{"compound": "YGa2AlN4", "space_group": "Pm", "method": "PBE", "hole effective mass (harmonic mean over directions) [m_e]": 1.797}
{"compound": "ZnGeTe₂", "space_group": "R-3m, rhombohedral", "method": "LDA", "atomic volume [Å³/atom]": 24}
{"compound": "MoReSn2Se8", "space_group": "P3m1", "system": "on the lattice of MoReSn2S8", "method": "LDA", "computed bandgap energy [eV]": 0.0}
{"compound": "Ba₂ZrSnO₆", "space_group": "P4/mmm, tetragonal", "observed": "BaZr0.5Sn0.5O3 (alloy, Pm-3m): band gap = 4.2 eV (UV-vis diffuse reflectance at room temperature)", "method": "HSE06@PBE", "computed Eg (direct) [eV]": 5.846}